Computed values

Crystal & Symmetry & Case & Method & Remark & Result & experiment \\
\hline
LaCuS2 & P21/c, monoclinic & - & r2SCAN & - & density 5.33 g/cm³; energy above competing phases 12 meV/atom; cohesive energy 5.13 eV/atom & density 5.3 g/cm³ (monoclinic, single crystal, X-ray density) \\
Na3CrF6 & P21/c & (10-2) surface & r2SCAN & may be polar & surface energy 0.95 J/m² & - \\
monticellite (CaMgSiO4) & Pnma & - & r²SCAN, at 300 K with vibrations & - & volume at 300 K with vibrations by r2SCAN 12.31 Å³ per atom & volume 12.20 Å³/atom (diffraction) \\
YAl2Si2 & P-3m1, trigonal & - & isotropic Eliashberg theory in r²SCAN & - & superconducting temperature by isotropic Eliashberg theory 0.0 K & - \\